DFT (r2SCAN) run on tetragonal Hf2MnCo [I4/mmm, No. 139] (remark: doubtful: the average over energy may be far from the value at the Fermi level itself, and can even change the other way) finished: electronic density of states near the Fermi level (within about 0.4 eV) = 0.498 states/eV per atom
DFT (LDA) run on hexagonal PtNi2Cu [P-6m2, No. 187] finished: total magnetic moment per atom = 0.3 Bohr magnetons per atom
DFT (LDA) run on In2GaAlS6 [P-6m2] (remark: doubtful: the gap is so narrow that the bands may be inverted) finished: electron band mass = 0.07 m_0
PBE+D3(BJ) run on Mo3ReS8 [Imm2], +0.75% uniaxial strain along [100] finished: maximum distance from Mo to its first-shell neighbors = 2.434 Å, avg. transverse strain εT = -0.176 %
DFT (LDA) run on monoclinic ordered Mg0.5Zn0.5O [Cm, No. 8] (remark: doubtful: it includes the strain energy of another functional's geometry) finished: formation energy per atom = -2.2 eV per atom
DFT (LDA) run on trigonal TiMoCN [P3m1, No. 156], uniaxial strain ε = +0.5% along [1-100] finished: electronic density of states near the Fermi level (within about 0.2 eV) = 0.373 states/eV per atom
vdW-DF-C09 run on hcp Tc finished: resistivity–mean free path product in the basal plane = 5.485 10⁻¹⁶ Ω m², bulk resistivity × MFP, c direction = 3.825 10⁻¹⁶ Ω m²
HSE06@PBE run on orthorhombic PbHfO3 [Pbam, No. 55], uniaxial strain ε = +1% along [010] finished: computed bandgap = 3.7 eV [experiment: unstrained PbHfO3 (perovskite, Pbam): band gap 3.4 eV (optical measurement)]